## diamond (C), (111) surface, H-capped slab of thickness 12.3 Å
r²SCAN+D4 results
calculated lowest direct bandgap: 3.139 eV
lab value: bulk C (Fd-3m): smallest direct gap = 7.3 eV (ultraviolet reflectance with Kramers-Kronig analysis)

## (110)-oriented chalcopyrite ZnSiP2 surface, 7.6 Å thick film
LDA results
calculated lowest direct bandgap: 1.042 eV
lab value: bulk ZnSiP2 (I-42d): smallest direct gap = 2.96 eV (298 K)

## (001)-oriented rocksalt SnSe surface [Fm-3m], 9.0 Å thick film
RPBE results
calculated lowest direct bandgap: 0.500 eV
lab value: bulk SnSe (orthorhombic (GeS-type, Pnma)): smallest direct gap = 1.07 eV (single crystal, 20 K, photoreflectance)

## (010)-oriented orthorhombic Ta2O5 surface [Cmmm], 19.7 Å thick film
BLYP results
calculated lowest direct bandgap: 1.775 eV
lab value: bulk Ta2O5 (Amm2): band gap = 4.0 eV (powder, diffuse reflectance)

## (100)-oriented tetragonal AlNO4 surface [I-4], 4.6 Å thick film
PBE0@PBE results
calculated lowest direct bandgap: 5.937 eV

## (010)-oriented orthorhombic Zn2BeS2Se surface [Imm2], 11.1 Å thick film
PBE0@PBE results
calculated lowest direct bandgap: 4.423 eV

## (010)-oriented monoclinic NaHS surface [P21/m], 9.0 Å thick film
HSE06 results
calculated lowest direct bandgap: 4.236 eV

## hexagonal WS2 [P63/mmc], ultrathin sheet, 2-layer slab
HSE06 results
calculated lowest direct bandgap: 2.388 eV
lab value: bulk WS2 (P63/mmc): smallest direct gap = 1.98 eV (300 K, A exciton transition energy, exciton binding not added)